| crystal | symmetry | case | functional | remark | result | measured |
|---|---|---|---|---|---|---|
| CaAg2La intermetallic | #225 | - | DFT (PBEsol) | - | density 6.482 g/cm³; mean distance to the nearest neighbour 3.202 Å; lattice constant a 7.395 Å; mean distance from the Ag site to its 8 nearest neighbours 3.202 Å | - |
| IrCu intermetallic | #221 | - | WC | - | density of states within about 0.2 eV of the Fermi level 1.753 states/eV per atom; mean Fermi velocity 3.136 10⁵ m/s | - |
| ZnCaBaCs2Se4 | #8 | (010) plane strained biaxially by +3%, remaining dimensions unchanged | PBEsol+D3 | - | computed smallest direct gap 1.667 eV | - |
| PdZr2 | I4/mcm | - | BEEF-vdW | - | volume 20.5 Å³ per atom | PdZr2 (I4/mmm): volume = 19.87 Å³/atom (diffraction) |
| Sr2AgIn3 intermetallic | #8 | - | DFT (PBEsol) | - | resistivity at 300 K 41.1 μΩ cm | - |
| ordered In0.5Al0.5MoO4 | #164 | - | BLYP | - | computed smallest direct gap 3.606 eV | - |
| TaRu5 intermetallic | #65 | using the TaNi5 cell parameters | r2SCAN meta-GGA | without LO-TO splitting | highest zone-center phonon frequency 346 cm⁻¹ | - |
| ordered Ga0.75Al0.25P0.5Sb0.5 | #160 | uniaxial strain ε = -1.2% along [11-20] | PET-OMAD-S (machine-learned potential) | - | volume 24.1 Å³ per atom | - |
| GaIn4BP6 | #21 | using the In4GaBAs6 cell parameters | r2SCAN meta-GGA | - | computed smallest direct gap 0.447 eV | - |
| In3NPAs | #156 | P = 2 GPa | rMS-RPBEl | - | density of states within about 0.2 eV of the Fermi level 0.110 states/eV per atom | - |
| tellurium hexafluoride (TeF6) | #229 | P = 8 GPa | GLLB-SC | - | computed band gap 8.59 eV | - |
| Y2PtO2 | I4/mmm | - | r2SCAN meta-GGA | doubtful | density of states within about 0.2 eV of the Fermi level 0.004 states/eV per atom | - |